Simulation summary

When a copper-for-aluminum substitution (Cu_Al) in 211 MAX phase Ta2AlC (1/8 substitution) is calculated with DFT (r2SCAN), the ΔE_sub is 1.1 eV.

In experiments on YbVO4 (I41/amd), the volume is 12.87 Å³/atom (diffraction). We ran DFT (r2SCAN) on zircon-type ytterbium orthovanadate (remark: doubtful) and found that its cell volume per atom is 13 Å3/atom.

We ran PET-OMat-S+D3(BJ) (machine-learned potential) on Ga substituting for Cd in Mg2CdZnS4 in I-42m (1 in 4) and found that its ΔE_sub is 0.7 eV.

We ran TASK on rhombohedral InAl7P2As6 in R3m and found that its theoretical largest eigenvalue gap in the neighborhood of the Fermi level is 2.331 eV and its theoretical energy of the lowest unoccupied state relative to the highest occupied state is 2.331 eV.

In experiments on undoped AgGaSe2 (I-42d), the band gap is 1.83 eV (direct). We ran DD-RSH-CAM on a rhenium-for-gallium substitution (Re_Ga) in chalcopyrite AGSe (1/8 substitution) (remark: doubtful) and found that its theoretical largest eigenvalue gap in the neighborhood of the Fermi level is 0.947 eV.

We ran PBEsol+SOC on rhombohedral YbCo3 in R-3m (remark: 4f moments left out) and found that its electronic density of states near the Fermi level (within about 0.4 eV) is 1.266 states/eV per atom, its maximum local spin moment is 1.568 Bohr magnetons and its magnitude of the largest atomic orbital magnetic moment is 0.135 Bohr magnetons.

When the (110) surface of MoPAs in C2/m (5.9 Å film) is calculated with HSE12, the theoretical bandgap energy is 0.0 eV.

When hexagonal La2CuZnSi2 (11-20) in P-6m2 (6.2 Å slab) is calculated with DFT (PBEsol), the theoretical bandgap energy is 0.0 eV.

When trigonal CsK2At3 (10-10) in P-3m1 (9.0 Å slab) is calculated with DFT (LDA) (remark: doubtful: it includes the strain energy of another functional's geometry), the γ_surf is 0.3 J m⁻².

When trigonal strontium disilicide in P-3m1 is calculated with DFT (PBEsol), the electronic density of states near the Fermi level (within about 0.4 eV) is 0.245 states/eV per atom, the Hill shear modulus is 37.80 GPa, the VRH Young's modulus is 93.57 GPa, the elastic tensor component C11 is 136.8 GPa, the elastic tensor component C12 is 46.77 GPa and the elastic tensor component C13 is 33.65 GPa.

When orthorhombic FeCo3Ge (001) in Cmcm (4.0 Å slab) is calculated with DFT (r2SCAN), the workfunction is 4.6 eV.

When a lutetium-for-barium substitution (Lu_Ba) in trigonal Na3Ba3SbBi2 in P31m (1/9 substitution) is calculated with DD-RSH-CAM, the theoretical largest eigenvalue gap in the neighborhood of the Fermi level is 0.636 eV and the maximum local spin moment is 0.055 Bohr magnetons.

We ran hybrid DFT (HSE06) on a gold-for-copper substitution (Au_Cu) in orthorhombic SrCu2O3 in Cmmm (1/12 substitution) and found that its ΔE_sub is 1.4 eV.

We ran DFT (LDA) on the (11-20) surface of CsKCd2P2 in P-3m1 (4.4 Å film) (remark: doubtful: it includes the strain energy of another functional's geometry) and found that its γ_surf is 0.5 J m⁻².

When tetragonal ordered TlBr0.8I0.2 (110) in I4/mmm (13.3 Å slab) is calculated with DFT (r2SCAN), the avg. NN distance r_NN is 3.192 Å, the distance between the top and bottom atomic planes of the slab is 10.44 Å and the min. internuclear distance is 3.134 Å.

We ran TM on a gold-for-germanium substitution (Au_Ge) in alpha-PbO2-type germania in Pbcn (1/16 substitution) and found that its net magnetic moment of the simulation cell (spin only) is 1 Bohr magnetons and its maximum local spin moment is 0.402 Bohr magnetons.

When an ultrathin sheet of scandium iodide is calculated with DFT (LDA), the electron affinity is 4.3 eV.

We ran PET-OMat-S (machine-learned potential) on cubic Hf2Co6B in Fm-3m and found that its polycrystalline longitudinal elastic wave velocity v_l is 5.426 km/s, its aggregate shear-wave velocity V_S is 2.976 km/s and its Debye temperature from elastic wave velocities is 433.9 K.

When a zinc-for-silver substitution (Zn_Ag) (next to 6 Ag and 6 Al) in rhombohedral NiAg2Al5 in R3m (1/8 substitution) is calculated with hybrid DFT (HSE06), the ΔE_sub is 0.2 eV.

We ran optB86b-vdW on orthorhombic YB2C in Pbam and found that its theoretical bandgap energy is 0.0 eV.

When a bismuth-for-tellurium substitution (Bi_Te) (site 3 of 3) in trigonal In4Ga2Te3Se3 in P3m1 (1/9 substitution) is calculated with BLYP+D3 (remark: doubtful: it includes the strain energy of another functional's geometry), the ΔE_sub is 1.4 eV.

When an ultrathin sheet of orthorhombic MoReS4 in Pmmn (1L nanosheet) is calculated with DFT (LDA), the workfunction is 4.7 eV.

We ran DFT (r2SCAN) on rhombohedral Ta2VC2 (11-20) in R-3m (7.7 Å slab) and found that its theoretical bandgap energy is 0.0 eV.

We ran hybrid DFT (HSE06) on monoclinic MgCdZn4P4 in C2/m and found that its theoretical bandgap energy is 0.6 eV.

When tetragonal Sc3Ni2Ga (101) in P4/mmm (12.0 Å slab) is calculated with HISS, the electronic density of states near the Fermi level (within about 0.2 eV) is 0.363 states/eV per atom.

We ran LDA+SOC on a sheet of SbTeCl in P3m1 (2 layers) and found that its directional harmonic mean hole mass ⟨1/m_h*⟩⁻¹ is 1.097 m_0.

We ran DFT (r2SCAN) on an yttrium-for-zirconium substitution (Y_Zr) in orthorhombic ZrPdSi in Pnma (1/8 substitution) and found that its unit-cell parameter a is 6.673 Å, its lattice parameter b is 3.919 Å, its lattice parameter c is 7.647 Å, its mean distance between the dopant and its 15 nearest neighbours is 3.109 Å and its ΔV_atom/V_atom is 1.537 %.

When orthorhombic strontium trisulfide (010) in Aea2 (4.0 Å slab) is calculated with optB88-vdW, the ionisation energy is 4.8 eV.

We ran DFT (r2SCAN) on Cs2Ag2CrTe4 in C2/m and found that its mean nearest-neighbour (NN) distance of silver for a coordination number of 6 is 2.839 Å.

When monoclinic LiAuS2 (100) in C2/m (13.4 Å slab) is calculated with hybrid DFT (HSE06), the electron affinity is 5.3 eV.

We ran DFT (r2SCAN) on tetragonal HfPd4In3 in I4/mmm and found that its electronic density of states near the Fermi level (within about 0.2 eV) is 0.245 states/eV per atom.

When tetragonal Ir3PtAl4 (110) in P4/mmm (10.3 Å slab) is calculated with DFT (r2SCAN), the γ_surf is 2.2 J m⁻².